At the r2SCAN level, the (101) surface of Sc2Cu2Sn (space group P4/mbm) (9.3 Å film) shows a calculated energy gap of 0.0 eV. According to HSE06+D3, orthorhombic Hf₂SSe₃ (space group Pmn2₁, #31) has a calculated energy gap of 1.3 eV. In the lab, Hf2SSe3 (alloy, P-3m1) shows a band gap of 1.35 eV (300 K, optical absorption edge). At the HSEsol level, trigonal AlGeP (space group P3m1, #156) shows a calculated energy gap of 1.2 eV. According to HISS, hexagonal Cd₃S₂Te (101̄0) (space group P6₃mc, #186) (7.4 Å film) has a calculated energy gap of 2.0 eV. At the sX-LDA level, a sheet of trigonal Al₂Si₂P₃Br₃ (space group P31m, #157) (4 layers) shows a calculated energy gap of 2.4 eV. At the HISS level, the (010) surface of MgZnS2 (space group Pnma) (7.3 Å film) (remark: doubtful: the cells may differ in a second way, such as a distortion that only some of them made, so their differences needn't come from the stated change) shows a calculated energy gap of 4.4 eV. At the r2SCAN level, a (101) film of La₃Ta₂N₆ (about 12 Å thick, with Sb for the outermost Ta) shows a calculated energy gap of 0.0 eV. At the PBEsol level, a (010) film of NbMo₄ (about 9 Å thick ({110} on the underlying cubic axes), with Re for the outermost Mo) shows a calculated energy gap of 0.0 eV.